{"compound": "tetragonal SnGe₂O₆", "space_group": "No. 136", "method": "r²SCAN", "volume [Å^3/atom]": 10.2}
{"compound": "orthorhombic ZnMnCrO₄", "space_group": "No. 20", "method": "r²SCAN", "volume [Å^3/atom]": 10.5}
{"compound": "ZrTeSe", "space_group": "P3m1", "method": "r²SCAN+rVV10", "volume [Å^3/atom]": 28.4}
{"compound": "Li2CaMgF6", "space_group": "P21", "method": "r²SCAN", "volume [Å^3/atom]": 11.1}
{"compound": "RbHSe·H2O", "space_group": "Cmc21", "method": "r²SCAN+rVV10", "volume [Å^3/atom]": 17.4}
{"compound": "tetragonal Rb₉Mn₂Te₄Cl₅", "space_group": "No. 139", "method": "r²SCAN+rVV10", "volume [Å^3/atom]": 38.0}
{"compound": "SiH3F", "space_group": "P21/c", "method": "r²SCAN+D4", "volume [Å^3/atom]": 12.4}
{"compound": "hexagonal LiCa₂P", "space_group": "No. 194", "method": "r²SCAN+rVV10", "volume [Å^3/atom]": 25.9}
{"compound": "ScWC2", "space_group": "I41/amd", "method": "PBE", "volume [Å^3/atom]": 11.0}
{"compound": "orthorhombic CsMnO₄", "space_group": "No. 62", "method": "r²SCAN+U", "volume [Å^3/atom]": 19.1, "experiment": "volume 19.32 Å³/atom (diffraction)"}
{"compound": "monoclinic Os₂SiO₄(PO₄)₂", "space_group": "No. 15", "method": "r²SCAN", "volume [Å^3/atom]": 13.7}
{"compound": "rhombohedral Li₄Al₅O₈", "space_group": "No. 160", "method": "r²SCAN", "volume [Å^3/atom]": 8.8}
{"compound": "triclinic H₂SeO₃", "space_group": "No. 2", "method": "r²SCAN+rVV10", "volume [Å^3/atom]": 11.4}
{"compound": "orthorhombic LuOF", "space_group": "No. 29", "method": "HSE06", "volume [Å^3/atom]": 13.1}
{"compound": "Hf4Ta2O13", "space_group": "Ima2", "method": "r²SCAN", "volume [Å^3/atom]": 10.5}
{"compound": "orthorhombic Ba₂Mn₃As₄", "space_group": "No. 72", "method": "r²SCAN", "volume [Å^3/atom]": 24.6}
{"compound": "tetragonal KAcF₄", "space_group": "No. 141", "method": "r²SCAN", "volume [Å^3/atom]": 18.3}
{"compound": "BiHgOS", "space_group": "C2/m", "method": "r²SCAN+rVV10", "volume [Å^3/atom]": 20.7}
{"compound": "monoclinic LiB₃O₅", "space_group": "No. 4", "method": "PBE", "volume [Å^3/atom]": 7.5, "experiment": "LiB3O5 (Pna21): volume 8.90 Å³/atom (293 K, diffraction)"}
{"compound": "trigonal NaCaFeF₆", "space_group": "No. 163", "method": "r²SCAN+U", "volume [Å^3/atom]": 13.6}
{"compound": "monoclinic B₃AsO₆", "space_group": "No. 5", "method": "r²SCAN", "volume [Å^3/atom]": 10.7}
{"compound": "rock-salt LiCl", "space_group": "Fm-3m", "method": "r²SCAN0", "volume [Å^3/atom]": 16.5, "experiment": "volume 17.00 Å³/atom (diffraction)"}
{"compound": "tetragonal U₃P₂S₂", "space_group": "No. 82", "method": "r²SCAN", "volume [Å^3/atom]": 21.1}
{"compound": "rhombohedral Na₆HgO₃", "space_group": "No. 166", "method": "r²SCAN", "volume [Å^3/atom]": 16.3}